Mo2CoNiSi2 [R3m], Sn substituting for Si (4-fold site), 1 in 8 by HSE06 (remark: doubtful: it includes the strain energy of another functional's geometry) => substitutional energy 0.7 eV
Re3Ru [Imm2] by SevenNet-0 (machine-learned potential) => formation enthalpy -0.1 eV per atom
Ca$_{2}$Co$_{5}$Ge$_{4}$ [C2/m] by PET-OMat-S (machine-learned potential) => volume per atom 16 Å³/atom
L12 Cu$_{3}$Zn(111) slab, 8.4 Å film by MVS => workfunction 4.8 eV
InGa$_{3}$As$_{3}$Sb [Pm], neutral Sb$_{As}$ (next to 3 Ga and 1 In), 32-atom cell by M06-SX => theoretical energy of the lowest unoccupied state relative to the highest occupied state 0.103 eV
La$_{2}$Ni$_{2}$Zn(100) slab [Immm], 8.6 Å film by PBEsol => density of states N(E) averaged over approximately E$_{F}$ ± 0.2 eV 1.022 states/eV per atom
TiCo$_{2}$Se$_{3}$ [P2$_{1}$/m], 2D slab, 2 layers by r2SCAN+rVV10 => mean distance to the closest neighbouring atom 2.398 Å, thickness t measured between outermost atomic centres 9.733 Å, average interlayer spacing 6.309 Å
strontium peroxide (SrO$_{2}$) [Cmcm] by HSE06 => theoretical largest energy gap near the Fermi level 4.444 eV, theoretical energy of the lowest unoccupied state relative to the highest occupied state 4.444 eV
Fe$_{2}$Co$_{2}$Ni [R3m] by EAM (force field) => lowest ω$_{opt}$(Γ) (< 0 if imaginary) 66.87 cm⁻¹
VTaO$_{4}$ [I$\bar{4}$m2], neutral Va$_{Ta}$, 30-atom cell, from the pure elements by PBEsol => defect formation enthalpy ΔH$_{f}$ 3.6 eV
LiCrSe$_{2}$(10$\bar{1}$0) slab [P$\bar{3}$m1], 9.5 Å film by r²SCAN => EA 5.2 eV
HCoOCl [P6$_{3}$mc] by PBEsol+DMFT => largest persistent d-electron local moment in the paramagnet 2.892 μ_B, largest instantaneous d-electron local moment 2.910 μ_B
double perovskite La$_{2}$ZnPtO$_{6}$, Se$_{O}$ (site 3 of 3), 1 in 24 by HSE06 => substitutional energy 4.1 eV
TiFe$_{2}$Al [Fm$\bar{3}$m] by PBEsol => unit-cell edge length a 5.759 Å; vs experimental value: a = 5.878 Å (X-ray diffraction)
Y$_{4}$Ir$_{2}$Pd(10$\bar{1}$1) slab [R$\bar{3}$m], 4.1 Å film by HSE06 (remark: doubtful: it includes the strain energy of another functional's geometry) => specific surface energy 1.2 J/m2
BeZnTe$_{2}$ [Cm], neutral Vac$_{Zn}$ (site 1 of 2), 32-atom cell, from the pure elements by r²SCAN => defect formation enthalpy ΔH$_{f}$ 2.6 eV